First-principles data

Formula; Symmetry; System; experiment; Theory; Remark; Result
Mg4STe3; P3m1; Sb substituting for Te (site 2 of 3), 1 in 12; -; WC; doubtful: the moment doesn't fit the electron count, so bands are partly filled on this k-mesh; "calculated largest spacing between adjacent energy levels near the Fermi level 0.950 eV; calculated energy gap between occupied and unoccupied states 0.000 eV"
rhombohedral SrSnO3 (strontium tin oxide); R-3, #148; -; SrSnO3 (Pnma): band gap 4.16 eV; AM05; -; "calculated largest spacing between adjacent energy levels near the Fermi level 2.888 eV; calculated energy gap between occupied and unoccupied states 2.888 eV"
trigonal Cd2SSe; P3m1, #156; -; -; HSE06@PBE; -; "calculated largest spacing between adjacent energy levels near the Fermi level 1.691 eV; calculated energy gap between occupied and unoccupied states 1.691 eV"
rock-salt AgBr; -; point defect V(Ag)×, simulation box of 32 atoms; undoped AgBr (Fm-3m): band gap 2.5 eV (powder, UV-vis diffuse reflectance); SCAN; -; "calculated largest spacing between adjacent energy levels near the Fermi level 1.294 eV; calculated energy gap between occupied and unoccupied states 0.000 eV"
MoSeTe; P-6m2; neutral Se-on-Te antisite, 24-atom cell; -; LDA; -; "calculated largest spacing between adjacent energy levels near the Fermi level 0.602 eV; calculated energy gap between occupied and unoccupied states 0.602 eV"
trigonal Cd3ZnS4 (cadmium zinc sulfide); P3m1, #156; point defect V(Cd)× (site 2 of 3), -2.4% biaxial strain in the (0001) plane of the ordered structure, 32-atom supercell; -; LDA; -; "calculated largest spacing between adjacent energy levels near the Fermi level 1.147 eV; calculated energy gap between occupied and unoccupied states 0.000 eV"
molybdenite (MoS2); P63/mmc, #194; point defect Ta(Mo), 1 of 8 replaced; -; r²SCAN; -; "calculated largest spacing between adjacent energy levels near the Fermi level 0.591 eV; calculated energy gap between occupied and unoccupied states 0.000 eV"
triclinic Sr3P4 (strontium phosphide); P1, #1; point defect V(P)× (7-fold site), simulation box of 28 atoms; -; GGA-PBEsol; -; "calculated largest spacing between adjacent energy levels near the Fermi level 0.787 eV; calculated energy gap between occupied and unoccupied states 0.000 eV"
trigonal SnGeS4; P3m1, #156; point defect Sn(Ge)×, simulation box of 24 atoms; -; LDA; -; "calculated largest spacing between adjacent energy levels near the Fermi level 0.635 eV; calculated energy gap between occupied and unoccupied states 0.635 eV"
monoclinic Ca2Ti2MnO8 (calcium titanium manganese oxide); C2/m, #12; -; -; HSE06; -; "calculated largest spacing between adjacent energy levels near the Fermi level 4.022 eV; calculated energy gap between occupied and unoccupied states 4.022 eV; largest local magnetic moment (spin contribution) 2.618 μ_B"
monoclinic Ge3Si3N8; Pm, #6; point defect V(Ge)× (site 2 of 3), simulation box of 42 atoms; -; GGA-PBE; -; "calculated largest spacing between adjacent energy levels near the Fermi level 2.368 eV; calculated energy gap between occupied and unoccupied states 0.000 eV"
wurtzite ZnSe; P63mc; Cu substituting for Zn, under +2% of biaxial strain in the (0001) plane, 16.7% Cu; undoped ZnSe (wurtzite, P63mc): band gap 2.8 eV (300 K, direct); SCAN; -; "calculated largest spacing between adjacent energy levels near the Fermi level 1.531 eV; calculated energy gap between occupied and unoccupied states 0.000 eV"